DFT results

Al6N5P (space group R3, no. 146) was studied in DFT-r2SCAN, where its volume equals 11.7 Å³/atom.
Within DFT-r2SCAN, Ta8Zn (space group I4/mmm, no. 139) is found to have a volume of 17.6 Å³/atom.
Within DFT-PBEsol, Sn3Bi6Sb2As (space group C2/m, no. 12) is found to have a volume of 30.1 Å³/atom.
Within MACE-MPA-0 (machine-learned potential), Ni2ZnSn2Pb2 (space group Cm) is found to have a volume of 21.6 Å³/atom.
In experiments on CaGa2Al2 (I4/mmm), the volume is 20.16 Å³/atom (diffraction). CaGa2Al2 (space group P4/nmm, no. 129) was studied in PET-OMat-S (machine-learned potential), where its volume equals 20.6 Å³/atom.
CsKO8BrCl (space group R3m, no. 160) was studied in DFT-HSE06, where its volume equals 18.7 Å³/atom.
Within DFT-r2SCAN, FeCoSi (space group P-62m, no. 189) is found to have a volume of 11.4 Å³/atom.
Within rVV10, NbSnS3Se (space group Pm) is found to have a volume of 23.7 Å³/atom.